First-principles data

compound  symmetry  functional  energy of formation [eV per atom]  experiment
AlB2-type HfB2  P6/mmm  r2SCAN meta-GGA  -1.07  formation enthalpy -319.6 kJ/mol, or -1.104 eV/atom (298 K, vapour pressure)